Calculations on Mn₈Rb₃O₁₇ in No. 8 with r²SCAN yield a calculated gap between filled and empty bands at the mesh's k-points, which can be wider than the band gap (0 if under 0.1 eV) of 0.00 eV. Calculations on Pd14Ni6Bi6Sb in R-3 with PBE yield a lattice constant a of 11.94 Å and a lattice constant c of 11.16 Å. Calculations on w-BN with PBE+D3 yield a volume of 6 Å³/atom. As measured, BN (F-43m) has a volume of 5.91 Å³/atom (diffraction). With PET-MAD-S 1.6 (machine-learned potential), we obtain for Ga5N2As3 in Imm2 a volume of 18 Å³/atom. With r²SCAN, we obtain for In3Al2P5 in R3m an electron effective mass of 0.37 m_e. With PBEsol, we obtain for Zr₂HfSiO₈ in No. 12 a formation energy of -3.2 eV/atom. Calculations on Al₂InAs₂Sb in No. 44 with LDA yield a formation energy of -0.3 eV/atom. With PBEsol, we obtain for Ni₂ErSi₂ in No. 139 (under biaxial strain of +1.5% in the (100) plane) a lattice constant c of 9.666 Å, a density of 7.690 g/cm³, a mean distance to the nearest neighbour of 2.422 Å, a shortest distance from Ni to its first shell of neighbours of 2.273 Å, a longest distance from Ni to its first shell of neighbours of 2.301 Å and a strain normal to the (100) plane of -1.348 %. Measurements on unstrained Ni2ErSi2 (I4/mmm) find a = 3.943, c = 9.543 Å (295 K, diffraction). With MACE-MPA-0 (machine-learned potential), we obtain for ZnTe₂O₅ in No. 60 a lowest optical phonon at the zone centre (negative if imaginary) of 33.08 cm⁻¹. With HSE06@PBE, we obtain for InGa2P3 in P3m1 (-1% uniaxial strain along [0001]) a calculated smallest direct gap of 1.839 eV. Calculations on Heusler GaMnCo₂ in No. 225 (at 8 GPa) with PBE yield a density of states within about 0.2 eV of the Fermi level of 0.537 states/eV per atom, a mean Fermi velocity of 2.087 10⁵ m/s, a spin polarisation near the Fermi level of 75.41 % and a largest spin moment on one atom of 2.591 μB. In the lab, GaMnCo2 (L21, Fm-3m) at ambient pressure shows an ordered moment of 3 μB (for Mn). Calculations on trigonal Te in P3121 (-1.5% uniaxial strain along [11-20]) with PBEsol yield a mean transverse strain of 0.399 %.